DFT results

Calculations on gamma-tellurium dioxide with DFT-HSE06 yield a volume of 16.4 Å³/atom. Measurements on TeO2 (P212121) find a volume of 15.23 Å³/atom (diffraction).
Calculations on ilmenite NiTiO3 in R-3 with PBEsol+DMFT yield a largest lasting moment of a d shell in the paramagnet of 1.834 μB and a largest instantaneous moment of a d shell of 1.882 μB.
Calculations on BaCu₃InS₄ in Ama2, orthorhombic with r²SCANh yield an onset of strong absorption (10 per μm) of 2.878 eV, a reflectance at 589 nm of 23.39 %, a refractive index at 589 nm of 2.871, an extinction coefficient at 589 nm of 0.067, a refractive index at 193 nm of 2.553 and an extinction coefficient at 193 nm of 1.580.
Calculations on MgTiF6 in P-31c with PET-MAD-S 1.6 (machine-learned potential) yield a volume of 12.1 Å³/atom.